Computed values

antifluorite Be2C | AM05 | cell parameter a: 4.313 Å [measured: a = 4.34 Å (CaF2 type)]
rock-salt MnS | rVV10 | cell parameter a: 5.162 Å [measured: a = 5.202 Å (rock salt, 130 K)]
L12 Rh3Ta | HSEsol | cell parameter a: 3.821 Å [measured: a = 3.86 Å]
EuF2 (Fm-3m) | rev-vdW-DF2 | cell parameter a: 5.817 Å [measured: a = 5.84 Å (fluorite, nearest to 1:2 stoichiometry obtained, may contain some trifluoride)]
GaS9SbSm4 (Aea2) | r2SCAN+D3 | cell parameter a: 13.632 Å | lattice constant b: 13.993 Å | cell length c: 14.211 Å [measured: a = 13.64, b = 13.983, c = 14.166 Å (293 K, diffraction, on the paper's own axes)]
Ge3Lu5 (P6_3/mcm) | optB88-vdW | cell parameter a: 8.250 Å | cell length c: 6.185 Å [measured: a = 8.24, c = 6.17 Å (hexagonal)]
Au2Sc (I4/mmm) | SCAN | cell parameter a: 3.516 Å | cell length c: 8.680 Å [measured: a = 3.508, c = 8.725 Å (MoSi2 type)]
AsNb2Rb3Se11 (Cc) | vdW-DF3-opt2 | cell parameter a: 15.000 Å | lattice constant b: 13.185 Å | cell length c: 9.965 Å | lattice parameter β: 99.43 deg
O7P2Si (Pa-3) | B3LYP | cell parameter a: 7.705 Å [measured: a = 7.48 Å (K6_1 type)]
CrNaO6Si2 (C2/c) | B3LYP | cell parameter a: 9.683 Å | lattice constant b: 8.780 Å | cell length c: 5.331 Å | lattice parameter β: 108.15 deg [measured: a = 9.567, b = 8.695, c = 5.263 Å (10 K, neutron powder diffraction, on the paper's own axes)]
B2CsNbO6 (Pmn2_1) | rVV10 | cell parameter a: 7.612 Å | lattice constant b: 4.003 Å | cell length c: 9.774 Å [measured: a = 7.527, b = 3.988, c = 9.717 Å (diffraction, on the paper's own axes)]
AgO3Ta (R3c) | B3LYP | cell parameter a: 5.586 Å | cell length c: 13.915 Å [measured: a = 5.528, c = 13.716 Å (diffraction)]
B6Ca10Ge16O51 (Pba2) | LAK | cell parameter a: 15.230 Å | lattice constant b: 26.560 Å | cell length c: 4.749 Å
La10OSe14 (I4_1/acd) | vdW-DF3-opt2 | cell parameter a: 15.868 Å | cell length c: 20.955 Å [measured: a = 15.92, c = 21.065 Å (293 K, diffraction)]
inverse spinel CuFe2O4 (Imma) | r2SCAN0 | cell parameter a: 5.794 Å | lattice constant b: 5.743 Å | cell length c: 8.741 Å
B6Ce (Pm-3m) | BLYP | cell parameter a: 4.155 Å [measured: a = 4.13 Å (D2_1 (CaB6 type))]
BaI4O12Pd (P1) | vdW-DF-cx | cell parameter a: 5.697 Å | lattice constant b: 7.262 Å | cell length c: 7.933 Å | unit cell angle ∠(b, c): 105.66 deg | lattice parameter β: 93.06 deg | γ: 113.10 deg
CePO4 (P21/c) | r2SCAN+U | cell parameter a: 6.478 Å | lattice constant b: 7.049 Å | cell length c: 8.223 Å | lattice parameter β: 126.26 deg [measured: b = 7.025 Å (powder X-ray diffraction, on the paper's own axes)]
CsI3Sn (Pnma) | vdW-DF3-opt2 (remark: it relaxed far from the starting structure) | cell parameter a: 8.929 Å | lattice constant b: 12.336 Å | cell length c: 8.195 Å [measured: a = 10.35, b = 4.763, c = 17.684 Å (300 K, diffraction, on the paper's own axes)]
AlNbO6Sr2 (Fm-3m) | revPBE+D3 | cell parameter a: 7.798 Å [measured: a = 7.786 Å (experimental cell edge)]
sigma-phase AlTa2 | DFT-PBEsol | cell parameter a: 9.849 Å | cell length c: 5.164 Å [measured: a = 9.828, c = 5.232 Å (Nb2Al type)]
1:2 ordered perovskite Ba3MgO9Ta2 | r2SCAN0 | cell parameter a: 5.752 Å | cell length c: 7.070 Å [measured: a = 5.774, c = 7.095 Å (perovskite, ceramic)]
CeRh3 (Pm-3m) | AM05 | cell parameter a: 3.991 Å [measured: a = 4.023 Å (diffraction)]
CeRu2Si2 (I4/mmm) | vdW-DF2 | cell parameter a: 4.317 Å | cell length c: 9.995 Å [measured: a = 4.19, c = 9.78 Å]
orthorhombic BeN2Si | OFR2 | cell parameter a: 4.984 Å | lattice constant b: 5.758 Å | cell length c: 4.692 Å [measured: a = 4.977, b = 5.747, c = 4.674 Å (diffraction, on the paper's own axes)]
α-Sm (R-3m) | DFT-r2SCAN | cell parameter a: 3.681 Å | cell length c: 26.466 Å [measured: a = 3.629, c = 26.207 Å (α, 298 K)]
otavite (CdCO3) (R-3c) | r2SCAN+rVV10 | cell parameter a: 4.936 Å | cell length c: 16.110 Å [measured: a = 4.912, c = 16.199 Å (otavite)]
La3CuO2S3 (Pnma) | vdW-DF2 | cell parameter a: 14.473 Å | lattice constant b: 4.043 Å | cell length c: 12.933 Å [measured: a = 14.032, b = 3.934, c = 12.521 Å (diffraction, on the paper's own axes)]
AuCu3-type LuPd3 | DFT-PBE | cell parameter a: 4.091 Å [measured: a = 4.029 Å (diffraction)]
C15 GdPt2 | r2SCAN0 | cell parameter a: 7.650 Å [measured: a = 7.635 Å (MgCu2 type, X-ray diffraction)]
Heusler MnRu2Si (Fm-3m) | SCAN | cell parameter a: 5.854 Å [measured: a = 5.887 Å (L21, 298 K)]
CsCl-type AlPd | DFT-r2SCAN | cell parameter a: 3.050 Å [measured: a = 3.03 Å (B2, phase stable above 700 C)]